{"formula": "MnTe3Zn2", "sg": "No. 8", "xc": "PBE", "lattice constant a [Å]": 7.611, "lattice constant b [Å]": 13.21, "lattice constant c [Å]": 4.367}
{"formula": "CdMgP4Sn2", "sg": "No. 82", "case": "indium-on-cadmium substitution (In(Cd)), 1 in 4", "xc": "PBEsol", "lattice constant a [Å]": 5.913, "lattice constant c [Å]": 11.53, "mean distance from the doped site to its 4 nearest neighbours [Å]": 2.563, "change in volume per atom [%]": 1.018}
{"formula": "HfO8Si2Sn", "sg": "No. 35", "xc": "PBE", "lattice constant a [Å]": 6.383, "lattice constant b [Å]": 6.434, "lattice constant c [Å]": 5.989}
{"formula": "AlCuN4Si2", "sg": "No. 82", "xc": "PBE", "lattice constant a [Å]": 4.373, "lattice constant c [Å]": 8.384}
{"formula": "B31 nickel monosilicide", "xc": "PBE", "lattice constant a [Å]": 5.143, "lattice constant b [Å]": 3.392, "lattice constant c [Å]": 5.601, "density [g/cm³]": 5.899, "mean distance to the nearest neighbour [Å]": 2.287, "shortest distance between two atoms [Å]": 2.287, "experiment": "a = 5.175, b = 3.332, c = 5.609 Å (diffraction, on the paper's own axes), density = 5.92 g/cm³ (orthorhombic, theoretical density)"}
{"formula": "MgZnGe2O6", "sg": "R3", "case": "N substituting for O (3-fold site), 1 in 24", "xc": "r2SCAN", "lattice constant a [Å]": 4.962, "lattice constant c [Å]": 13.85, "mean distance from the doped site to its 3 nearest neighbours [Å]": 1.973, "change in volume per atom [%]": 0.581}
{"formula": "C3NTi4", "sg": "No. 166", "case": "boron-on-nitrogen substitution (B(N)), 1 in 4", "xc": "PBEsol", "lattice constant a [Å]": 3.033, "lattice constant c [Å]": 29.66, "mean distance from the doped site to its 6 nearest neighbours [Å]": 2.175, "change in volume per atom [%]": 1.024}
{"formula": "Ge2IrPt", "sg": "No. 31", "xc": "r2SCAN", "lattice constant a [Å]": 3.683, "lattice constant b [Å]": 5.551, "lattice constant c [Å]": 6.234, "density [g/cm³]": 13.88, "mean distance to the nearest neighbour [Å]": 2.473, "shortest distance between two atoms [Å]": 2.459}
{"formula": "rock-salt SnSe", "sg": "Fm-3m", "case": "Sb substituting for Se, 12.5% Sb", "xc": "PBE", "remark": "doubtful: the k-mesh, or the interpolation on it, may be too coarse", "lattice constant a [Å]": 6.050, "mean distance from the doped site to its 6 nearest neighbours [Å]": 3.041, "change in volume per atom [%]": 0.129}
{"formula": "Ge2PbC3", "sg": "P3m1", "case": "Al substituting for Pb, 1 in 4", "xc": "PBEsol", "lattice constant a [Å]": 2.941, "lattice constant c [Å]": 11.10, "mean distance from the doped site to its nearest neighbour [Å]": 2.015, "change in volume per atom [%]": -2.469}
{"formula": "Ti5VN6", "sg": "C2/m", "xc": "r2SCAN", "lattice constant a [Å]": 13.01, "lattice constant b [Å]": 2.984, "lattice constant c [Å]": 5.960, "density [g/cm³]": 5.519, "mean distance to the nearest neighbour [Å]": 2.087, "β of the conventional cell [°]": 103.2}
{"formula": "Ge2IrNi3Si2", "sg": "No. 6", "xc": "PBEsol", "lattice constant a [Å]": 5.264, "lattice constant b [Å]": 3.409, "lattice constant c [Å]": 5.839, "β of the conventional cell [°]": 90.37}
{"formula": "Al5Co4Ti3", "sg": "No. 6", "xc": "PBEsol", "lattice constant a [Å]": 5.407, "lattice constant b [Å]": 3.619, "lattice constant c [Å]": 8.533, "density [g/cm³]": 5.388, "mean distance to the nearest neighbour [Å]": 2.513, "β of the conventional cell [°]": 108.4}
{"formula": "Ca3OSi", "sg": "No. 74", "xc": "PBEsol", "lattice constant a [Å]": 6.578, "lattice constant b [Å]": 9.301, "lattice constant c [Å]": 6.597, "experiment": "a = 6.67, b = 9.43, c = 6.67 Å (powder X-ray diffraction, on the paper's own axes)"}
{"formula": "beta-GaSe", "sg": "P63/mmc", "case": "under +2.4% of biaxial strain in the (0001) plane", "xc": "PBE+D3(BJ)", "lattice constant a [Å]": 3.868, "lattice constant c [Å]": 15.86, "experiment": "unstrained GaSe (β (GaS type), P63/mmc): a = 3.755 Å (β assignment uncertain)"}
{"formula": "ZrO2 (zirconia)", "sg": "No. 29", "case": "fluorine-on-oxygen substitution (F(O)) (3-fold site), 6.25% F", "xc": "PBE", "lattice constant a [Å]": 5.323, "lattice constant b [Å]": 5.114, "lattice constant c [Å]": 5.162, "mean distance from the doped site to its 3 nearest neighbours [Å]": 2.259, "change in volume per atom [%]": 0.810}
{"formula": "cubic SrTiO3", "sg": "Pm-3m", "case": "V substituting for Ti, 12.5% V", "xc": "PBEsol", "lattice constant a [Å]": 3.883, "mean distance from the doped site to its 6 nearest neighbours [Å]": 1.907, "change in volume per atom [%]": -0.737}
{"formula": "YAl4N5", "sg": "C2/m", "case": "Hf substituting for Al (6-fold site), 1 in 24", "xc": "r2SCAN", "lattice constant a [Å]": 9.816, "lattice constant b [Å]": 2.964, "lattice constant c [Å]": 7.690, "mean distance from the doped site to its 6 nearest neighbours [Å]": 2.170, "change in volume per atom [%]": 1.794}
{"formula": "ZnAl2S4 (zinc thioaluminate)", "sg": "No. 82", "xc": "r2SCAN", "lattice constant a [Å]": 5.305, "lattice constant c [Å]": 10.35}
{"formula": "BiGe2SbTe5", "sg": "No. 8", "xc": "PBEsol", "lattice constant a [Å]": 13.43, "lattice constant b [Å]": 6.048, "lattice constant c [Å]": 9.500, "density [g/cm³]": 6.745, "mean distance to the nearest neighbour [Å]": 2.861, "β of the conventional cell [°]": 134.7}
{"formula": "Pd2Rh", "sg": "No. 12", "xc": "PBE", "lattice constant a [Å]": 14.28, "lattice constant b [Å]": 2.774, "lattice constant c [Å]": 4.775, "density [g/cm³]": 11.76, "mean distance to the nearest neighbour [Å]": 2.709, "β of the conventional cell [°]": 109.4}
{"formula": "CuRu", "sg": "No. 166", "xc": "PBEsol", "lattice constant a [Å]": 2.612, "lattice constant c [Å]": 12.81, "density [g/cm³]": 10.84, "mean distance to the nearest neighbour [Å]": 2.612, "shortest distance between two atoms [Å]": 2.612}
{"formula": "ε-Ti2N", "sg": "P42/mnm", "xc": "PBEsol", "lattice constant a [Å]": 4.904, "lattice constant c [Å]": 3.003, "density [g/cm³]": 5.047, "mean distance to the nearest neighbour [Å]": 2.059, "shortest distance between two atoms [Å]": 2.059, "experiment": "a = 4.945, c = 3.034 Å (rutile), density = 4.91 g/cm³ (X-ray density)"}
{"formula": "Mo4W3", "sg": "No. 12", "xc": "PBE", "lattice constant a [Å]": 9.510, "lattice constant b [Å]": 4.481, "lattice constant c [Å]": 5.256, "density [g/cm³]": 13.94, "mean distance to the nearest neighbour [Å]": 2.740, "β of the conventional cell [°]": 95.81}
{"formula": "B2C2Y", "sg": "No. 12", "xc": "r2SCAN", "lattice constant a [Å]": 7.546, "lattice constant b [Å]": 7.546, "lattice constant c [Å]": 3.588}
{"formula": "Au3BiIn2Pd6", "sg": "No. 69", "case": "cadmium-on-gold substitution (Cd(Au)) (next to 4 Bi and 8 Pd), 1 in 6", "xc": "PBEsol", "lattice constant a [Å]": 6.059, "lattice constant b [Å]": 6.064, "lattice constant c [Å]": 22.12, "mean distance from the doped site to its 12 nearest neighbours [Å]": 2.939, "change in volume per atom [%]": 0.745}
{"formula": "HgS2Zn", "sg": "No. 8", "xc": "PBE", "lattice constant a [Å]": 6.987, "lattice constant b [Å]": 12.12, "lattice constant c [Å]": 6.610}
{"formula": "rock-salt HfN", "sg": "Fm-3m", "xc": "LDA", "lattice constant a [Å]": 4.465, "density [g/cm³]": 14.36, "mean distance to the nearest neighbour [Å]": 2.233, "shortest distance between two atoms [Å]": 2.233, "experiment": "a = 4.525 Å, density = 14 g/cm³ (theoretical density)"}
{"formula": "B6As (boron subarsenide)", "sg": "No. 166", "case": "carbon-on-boron substitution (C(B)) (next to 6 B), 1 in 24", "xc": "r2SCAN", "lattice constant a [Å]": 6.128, "lattice constant c [Å]": 11.86, "mean distance from the doped site to its 6 nearest neighbours [Å]": 1.786, "change in volume per atom [%]": -0.701}
{"formula": "CdMgSSe", "sg": "No. 156", "xc": "r2SCAN", "lattice constant a [Å]": 4.173, "lattice constant c [Å]": 6.816, "density [g/cm³]": 4.003, "mean distance to the nearest neighbour [Å]": 2.531, "shortest distance between two atoms [Å]": 2.498}
{"formula": "SnSi5C6", "sg": "P3m1", "case": "B substituting for C (site 1 of 6), 1 in 18", "xc": "PBE", "lattice constant a [Å]": 3.184, "lattice constant c [Å]": 15.79, "mean distance from the doped site to its 4 nearest neighbours [Å]": 1.972, "change in volume per atom [%]": 1.184}
{"formula": "NbTa7", "sg": "No. 229", "case": "scandium-on-tantalum substitution (Sc(Ta)) (next to 8 Ta), 1 in 28", "xc": "PBE", "lattice constant a [Å]": 6.648, "mean distance from the doped site to its 8 nearest neighbours [Å]": 2.933, "change in volume per atom [%]": 0.520}